Formula, Space group, Case, Functional, Remark, Result, lab value
SrCaO2, R-3m, "P substituting for O, 1 in 14", SevenNet-l3i5 (machine-learned potential), -, energy of substitution 5.75 eV, -
Mo, -, "(001) facet, slab thickness = 9.5 Å", LDA, -, density of electronic states g(E) within roughly 0.2 eV on either side of the Fermi level 0.956 states/eV per atom, -
HfMoS2Te2, P3m1, -, LDA, -, density of electronic states g(E) within roughly 0.4 eV on either side of the Fermi level 0.443 states/eV per atom, -
Hf2GaSi, Pmn21, "(100) facet, slab thickness = 3.7 Å", PBEsol, -, work function Φ 4.10 eV, -
W2Ni, I4/mmm, "(001) facet, slab thickness = 8.3 Å", PBE, -, surface energy 3.26 J/m^2, -
PdPtSTe, Pmm2, -, AM05, doubtful, density of electronic states g(E) within roughly 0.4 eV on either side of the Fermi level 0.208 states/eV per atom, -
NiSi, -, "thin film exposing the (001) face, thickness ≈ 8 Å, Pd substituted for the outermost Ni", PW91, -, work function Φ 4.64 eV, -
PdSn4, Ccce, -, PBEsol, -, V/N 23.5 Å^3/atom, volume 23.55 Å³/atom (diffraction)
AgCuNiSn, F-43m, "(110) facet, slab thickness = 8.9 Å", LDA, doubtful: it includes the strain energy of another functional's geometry, surface energy 1.18 J/m^2, -
ferroelectric NaNO2, -, "(100) facet, slab thickness = 8.9 Å", HSE06@PBE, -, theoretical band gap Eg 4.22 eV, "bulk NaNO2 (Imm2): optical gap 3.22 eV (77 K, optical absorption onset)"
InAlPAs, R3m, "(11-20) facet, slab thickness = 8.2 Å", PBEsol, -, theoretical Eg (direct) 1.447 eV, -
In3NPAs, P3m1, "S substituting for P, 1 in 4", PBEsol, -, density of electronic states g(E) within roughly 0.4 eV on either side of the Fermi level 0.122 states/eV per atom, -
Ta2NbVTeSe7, -, atomically thin sheet, HSE06, -, largest local spin magnetic moment μ_spin 1.967 Bohr magnetons, -
SnSi5Ge6, Pm, -, PBEsol, -, theoretical band gap Eg 0.20 eV, -
InGaAsSb, Pm, -, PBE, -, cell length a 7.596 Å; b 4.387 Å; c-axis lattice parameter 7.614 Å, -
ZrTiCSe, R3m, "Te on the Se site (Te_Se), 1-in-7 replacement", LDA, -, density of electronic states g(E) within roughly 0.4 eV on either side of the Fermi level 0.385 states/eV per atom, -
α-GeTe, R3m, "(11-20) facet, slab thickness = 6.3 Å", r2SCAN, -, IP 5.11 eV, -
B1 ZnO, -, "(110) facet, slab thickness = 6.0 Å", PBEsol, -, IP 5.25 eV, ZnO (P63mc): ionisation energy 7.92 eV
HfZrTi2O8, Pm, "Nb on the Ti site (Nb_Ti) (site 2 of 2), 1-in-4 replacement", PBEsol, -, theoretical widest DOS gap near the Fermi level EF 3.346 eV; theoretical HOMO-LUMO gap 0.000 eV, -
orthorhombic perovskite NaTaO3, Pnma, "(001) facet, slab thickness = 8.2 Å", PBEsol, -, surface energy 1.27 J/m^2, -
ZnInGaTe4, I-4, -, PBE, doubtful, ε(0) 13.9, -
HfTiZr2O8, P-42m, -, PBE, doubtful: the cell and its end members may not have kept one structure, ΔE_mix vs. Pban HfZrO4 and Pban TiZrO4 -9.740 meV atom⁻¹, -
ScInN2, C2/m, -, PBE, -, theoretical band gap Eg 1.79 eV, -
ZrTiPd2Sn2, P-4m2, "Cu on the Pd site (Cu_Pd), with 25% copper", PBEsol, -, cell length a 4.378 Å; c-axis lattice parameter 6.190 Å; avg. dopant–NN distance (8 neighbors) 2.650 Å; change in average atomic volume -1.630 %, -
NaLi2PS4, I-4, -, WC, -, theoretical widest DOS gap near the Fermi level EF 2.413 eV; theoretical HOMO-LUMO gap 2.413 eV, -
NbMoSe4, Pmmn, "atomically thin sheet, 4-layer-thick film", PBE+D3(BJ), -, cleavage energy 0.64 J/m^2, -
Ge2SbAuTe5, P3m1, "As on the Te site (As_Te) (next to 6 Ge), 1-in-20 replacement", PBE, -, cell length a 4.242 Å; c-axis lattice parameter 16.11 Å; avg. dopant–NN distance (6 neighbors) 2.793 Å; change in average atomic volume -0.768 %, -
ε-FeSi, P213, "(001) facet, slab thickness = 6.6 Å", PBEsol, doubtful, surface energy 2.76 J/m^2, -
KNaTe, F-43m, -, PBE+D3, doubtful, frequency of the highest optical mode at Γ in the computed cell 216.8 cm^-1, -
Nb4CN3, Pm-3m, -, PBE, -, formation energy from the elements -0.91 eV atom⁻¹, -
NaBiS2, Fdd2, "(010) facet, slab thickness = 5.8 Å", PBEsol, -, E_vac − E_CBM 3.98 eV, -
Pt2Li3AgH4, C2, -, PET-OMat-S (machine-learned potential), doubtful: the cell and its end members may not have kept one structure, ΔE_mix vs. Immm PtAg2H2 and Immm PtLi2H2 1.243 meV atom⁻¹, -